1. tetragonal CoTa2 (I4/mcm): GGA-PBE electronic DOS in a window of about ±0.2 eV centered on the Fermi energy 0.867 states/eV per atom
2. Pt2SeTe3 (P-1): GGA-PBEsol (remark: doubtful) electronic DOS in a window of about ±0.4 eV centered on the Fermi energy 0.349 states/eV per atom
3. Sn2GeSi (P-4m2), +1% biaxial strain in the (001) plane: PBE+D3(BJ) mean atomic volume 28.5 Å^3/atom
4. tetragonal GeS2 (I-42d), -1.5% biaxial strain in the (110) plane, other dimensions held: PBE0@PBE computed band gap 4.04 eV; vs experimental value: unstrained GeS2 (amorphous, glass): optical gap = 3.2 eV (approximate)
5. orthorhombic CrTlAgO3 (Pnma): PBE+U E_form -1.29 eV per atom
6. cubic Pt2IrFe (Fm-3m): r²SCAN computed band gap 0.00 eV
7. tetragonal Al3P2As (I-4m2): GW (G₀W₀@PBE) computed band gap 2.22 eV
8. rhombohedral NaSH (R3m): PBE+D3(BJ) ΔE (vs. Pbcm phase) -2.48 meV atom⁻¹
9. trigonal BiAuS2 (P3m1): revPBE+D3(BJ) electronic DOS in a window of about ±0.2 eV centered on the Fermi energy 0.282 states/eV per atom, average band velocity magnitude at EF 5.014 10⁵ m/s
10. trigonal ordered Ge0.5Si0.5O2 (P321): optB88-vdW computed band gap 3.86 eV
11. ordered ZrSe1.5S0.5, two-dimensional structure, +1.5% biaxial strain in its plane: GGA-PBE mh* (harmonic average over directions) 0.190 m₀
12. hexagonal Fe2Si (P63/mmc), on the lattice of Fe2Ge: GGA-PBEsol computed band gap 0.00 eV
13. trigonal ordered VSSe0.5Te0.5 (P3m1), on the lattice of Mo2S2SeTe: GGA-PBE electronic DOS in a window of about ±0.2 eV centered on the Fermi energy 0.516 states/eV per atom, spin polarisation near the Fermi level -63.06 %, largest local spin magnetic moment μ_spin 1.273 Bohr magnetons
14. 3R-AlCuO2, +0.8% biaxial strain in the (0001) plane: GGA-PBEsol E_strained − E_unstrained 1.192 meV atom⁻¹, average in-plane stress (σxx + σyy)/2 (tensile > 0) 2.696 GPa
15. monoclinic ordered Sn2.5Ge1.5Pb (Cm): GGA-PBEsol mean atomic volume 32.8 Å^3/atom
16. Ti3SSe5 (P3m1): optB88-vdW C33 37.65 GPa, C44 12.15 GPa, Hill-averaged Poisson ratio 0.238
17. ordered WSe1.5Te0.5, two-dimensional structure, +3% uniaxial strain in its plane, at right angles to a shortest lattice vector: GGA-PBEsol (remark: doubtful) electron affinity χ 3.89 eV
18. monoclinic ordered Sn1.5Ge0.5SiN4 (Pm), +1.2% biaxial strain in the (001) plane: GGA-PBEsol (remark: doubtful) mh* (harmonic average over directions) 1.562 m₀
19. cubic ordered Ge0.125Si0.875 (P-43m): GGA-PBEsol cell length a 5.458 Å, ρ_calc 2.750 g/cm³, mean nearest-neighbour (NN) spacing 2.359 Å, smallest first-neighbour distance of germanium 2.388 Å, largest Ge–ligand distance in the first coordination shell 2.388 Å
20. hexagonal AlP (P-6m2): PET-OMat-S (machine-learned potential) mean atomic volume 16.8 Å^3/atom
21. orthorhombic RuWO4 (Cmmm), +2% biaxial strain in the (010) plane: PET-MAD-S 1.6 (machine-learned potential) E_strained − E_unstrained 14.45 meV atom⁻¹, average in-plane stress (σxx + σyy)/2 (tensile > 0) 10.29 GPa
22. orthorhombic AlGa2NP2 (Imm2): r²SCAN+rVV10 me* 0.14 m₀
23. orthorhombic AuCsO (Cmcm): GGA-PBEsol ε∞ (isotropic average) 4.033
24. trigonal Ga2InP3 (P3m1): PBEsol+D3(BJ) (remark: doubtful: it includes the strain energy of another functional's geometry) E_form -0.25 eV per atom
25. CsCl-type TlCl: SCAN computed band gap 2.43 eV; vs experimental value: band gap = 3.2 eV (single crystal, luminescence excitation spectra)
26. CuZnSn2O6 (R3): GGA-PBEsol electronic DOS in a window of about ±0.2 eV centered on the Fermi energy 0.407 states/eV per atom, spin polarisation near the Fermi level -99.90 %, largest local spin magnetic moment μ_spin 0.636 Bohr magnetons
27. trigonal Sn2CuAu (P-3m1), +1.5% biaxial strain in the (10-10) plane: PET-MAD-S 1.6 (machine-learned potential) E_strained − E_unstrained 3.133 meV atom⁻¹, average in-plane stress (σxx + σyy)/2 (tensile > 0) 1.578 GPa
28. triclinic ordered LiAlSi0.5Ge1.5O6 (P1), +0.8% uniaxial strain along [100]: rigid-ion Morse (force field) E_strained − E_unstrained 0.306 meV atom⁻¹, applied uniaxial stress (σ > 0 for tension) 1.162 GPa
29. tetragonal Pt3Fe (P4/mmm), +2.25% biaxial strain in the (001) plane, other dimensions held: GGA-PBEsol magnetization M 0.00 Bohr magnetons per atom; vs experimental value: unstrained Fe0.25Pt0.75 (alloy, Fm-3m): saturation moment per atom = 0.94 μB (4.2 K, magnetization)
30. tetragonal CrYO4 (I41/a), +2% biaxial strain in the (001) plane, other dimensions held: PW91 magnetization M 0.17 Bohr magnetons per atom
31. cubic SnAuSc2 (F-43m): r²SCAN computed band gap 0.00 eV
32. Cs2FeCdSi6N6 (Fm-3m): MACE-MPA-0 (machine-learned potential) E_form 0.47 eV per atom